hematophanite (Fe₃Pb₄O₈Cl), 3 GPa / MACE-MPA-0 (machine-learned potential) / volume per atom 14.9 Å³/atom; vs observed: Fe3Pb4O8Cl (P4mm) at ambient pressure: volume 14.70 Å³/atom (diffraction)
TiMg₂O₄ (space group I4/mmm) / MACE-MPA-0 (machine-learned potential) / volume per atom 11.5 Å³/atom
CoAg₂SiTe₄ (space group I4̄2m), +2.4% (001) biaxial strain / GGA-PBEsol / volume per atom 27.9 Å³/atom
TiRbBr₃ (space group P6₃/mmc), -2.4% (112̄0) biaxial strain / PET-OMat-S (machine-learned potential) / volume per atom 30.7 Å³/atom
Zn₃Hg₃SeTe₅ (space group P3m1) / GGA-PBEsol / volume per atom 30.2 Å³/atom
wurtzstannite HgCu₂GeS₄, 8 GPa / r²SCAN / volume per atom 18.3 Å³/atom; vs observed: HgCu2GeS4 (I-42m) at ambient pressure: volume 19.84 Å³/atom (diffraction)
Ti₂FeSi₂ (space group P4/mbm), +1.5% (100) biaxial strain / PET-OMat-S (machine-learned potential) / volume per atom 14.2 Å³/atom
Ni₃MnS₄ (space group P4̄3m) / PET-OMat-S (machine-learned potential) / volume per atom 17.2 Å³/atom
In₃AsSb₂ (space group Cm) / GGA-PBEsol / volume per atom 25.0 Å³/atom
AgCu₅Se (space group P4/mmm) / r2SCAN+rVV10 / volume per atom 14.0 Å³/atom
Ga4In3P5As2 (space group R3m), +3% biaxial strain in the (0001) plane / PET-MAD-S 1.6 (machine-learned potential) / volume per atom 24.4 Å³/atom
Al₃CoRh₂ (space group P4/mmm) / GGA-PBEsol / volume per atom 12.5 Å³/atom
VBaH₆ (space group R3̄) / GGA-PBEsol / volume per atom 10.9 Å³/atom
AgCuB₂Se₄ (space group I4̄), +1.5% (001) biaxial strain / HSE / volume per atom 18.3 Å³/atom
HfTi3Ge4 (space group Pmmm) / LDA / volume per atom 15.9 Å³/atom
PtN₂O₂ (space group R3̄m) / vdW-DF-cx / volume per atom 13.4 Å³/atom